{"compound": "TiCr3Te8", "space_group": "R-3m", "method": "r²SCAN+rVV10", "magnetic moment [μ_B/atom]": 0.64}
{"compound": "La2Co2O5", "space_group": "C2/c", "method": "N12", "magnetic moment [μ_B/atom]": 0.37}
{"compound": "Cu4MnTe4", "space_group": "I-42m", "method": "r²SCAN", "magnetic moment [μ_B/atom]": 0.40}
{"compound": "Sc2Fe3Si(10-10)", "space_group": "P63/mmc, no. 194", "system": "12.7 Å film", "method": "GGA-PBEsol", "magnetic moment [μ_B/atom]": 0.72}
{"compound": "Ti5TaCo6", "system": "(010)-oriented film, about 12 Å thick ({110} on the underlying cubic axes), with Pt for the outermost Co", "method": "MS-B86bl", "magnetic moment [μ_B/atom]": 0.43}
{"compound": "TiTa2Te4(110)", "space_group": "C2/m, no. 12", "system": "3.5 Å film", "method": "optPBE-vdW", "magnetic moment [μ_B/atom]": 0.26}
{"compound": "ThCr2Si2-type LaCo2P2(101)", "system": "3.5 Å film", "method": "DFT-LDA", "magnetic moment [μ_B/atom]": 0.16}
{"compound": "barium", "system": "(0001)-oriented film, about 14 Å thick, with Eu for the outermost Ba", "method": "PBEsol+SOC", "magnetic moment [μ_B/atom]": 3.66}
{"compound": "Rb3NiO2", "system": "(100) film, about 9 Å thick, with Na for the outermost Rb", "method": "HISS", "magnetic moment [μ_B/atom]": 0.17}
{"compound": "Sc5MnCu4", "space_group": "P4/mmm", "method": "HSE", "magnetic moment [μ_B/atom]": 0.32}
{"compound": "CoNi3B2", "space_group": "Fmm2", "method": "GGA-PBEsol", "magnetic moment [μ_B/atom]": 0.13}
{"compound": "Pt2FeNi2Si2", "space_group": "C2/m, no. 12", "method": "LDA+SOC", "magnetic moment [μ_B/atom]": 0.31}
{"compound": "ScMnPt2", "space_group": "I4/mmm", "system": "(100) surface, 4.1 Å film", "method": "r²SCAN", "magnetic moment [μ_B/atom]": 1.18}
{"compound": "Cu2GaFeS4", "space_group": "C2, no. 5", "method": "r²SCAN", "magnetic moment [μ_B/atom]": 0.61}
{"compound": "Mn2FeCo", "space_group": "R3m", "system": "(11-20) surface, 7.3 Å film", "method": "r²SCAN", "magnetic moment [μ_B/atom]": 3.14}
{"compound": "Cu2NiSiO5", "space_group": "C2/m", "method": "HSE", "magnetic moment [μ_B/atom]": 0.44}
{"compound": "Co4NiCu", "space_group": "P3m1, no. 156", "method": "GGA-PBEsol", "magnetic moment [μ_B/atom]": 1.18}
{"compound": "Os2AlInO8", "space_group": "P-1, no. 2", "method": "SCAN", "magnetic moment [μ_B/atom]": 0.17}
{"compound": "UAsTe", "space_group": "P4/nmm, no. 129", "experiment": "UAsTe (I4/mmm): saturation moment per atom = 0.43 μB (magnetization)", "method": "r²SCAN", "magnetic moment [μ_B/atom]": 0.85}
{"compound": "Cr2Fe", "space_group": "Fmmm, no. 69", "method": "vdW-DF", "magnetic moment [μ_B/atom]": 0.61}
{"compound": "SmAu2Si2", "space_group": "I4/mmm, no. 139", "method": "SCAN+rVV10", "magnetic moment [μ_B/atom]": 1.13}
{"compound": "Fe2CoB2(101)", "space_group": "P4/mbm, no. 127", "system": "3.8 Å film", "method": "HSE", "magnetic moment [μ_B/atom]": 1.41}
{"compound": "La3RhO7", "space_group": "Cmcm", "method": "HSE", "magnetic moment [μ_B/atom]": 0.18}
{"compound": "Li2RuBr6", "space_group": "P-31m, no. 162", "system": "2D sheet, 2 layers", "method": "r²SCAN+D3(BJ)", "magnetic moment [μ_B/atom]": 0.22}